Calculated properties

| Crystal | Symmetry | Functional | Result | experiment |
|---|---|---|---|---|
| Th2Cu3K3S7 | Cmcm | r²SCAN+rVV10 | formation energy -1.53 eV per atom | - |
| zinc antimonate | P42/mnm | r²SCAN | volume 11.3 Å³ per atom | volume 11.19 Å³/atom (diffraction) |
| otavite (cadmium(II) carbonate) | - | r²SCAN+rVV10 | formation energy -1.55 eV per atom | formation enthalpy -750.6 kJ/mol |
| zinc-blende GaP | F-43m | SCAN | formation energy -0.46 eV per atom | formation enthalpy -24.4 kcal/mol, or -0.529 eV/atom (sphalerite, 298 K, dissociation pressure) |
| cubic sodium chlorate | - | revPBE | lattice constant a 6.906 Å | a = 6.576 Å (295 K) |
| CaIrO3 | Cmcm | LAK | elastic constant C33 343 GPa; elastic constant C44 69.1 GPa; elastic constant C66 71.1 GPa | - |
| tetraboron carbide | Cm | B3LYP | lattice constant a 8.761 Å; lattice constant b 5.606 Å; lattice constant c 5.060 Å; cell angle β 118.92 degrees | - |
| rock-salt LaTe | Fm-3m | GGA-PBE | elastic constant C33 139 GPa; elastic constant C44 8.3 GPa; elastic constant C66 8.3 GPa | - |
| In5CoCe | P4/mmm | AM05 | bulk modulus 78 GPa | bulk modulus 72.8 GPa |
| Ni3Sn-type lanthanum trialuminide | P63/mmc | vdW-DF-cx | formation energy -0.45 eV per atom | formation enthalpy -176 kJ/mol (powder, direct calorimetry) |
| tungsten(IV) chloride | C2/m | LAK | computed band gap 0.43 eV | - |
| B2 MgLa | - | optB86b-vdW | formation energy -0.10 eV per atom | formation enthalpy -0.124 eV/atom (298 K) |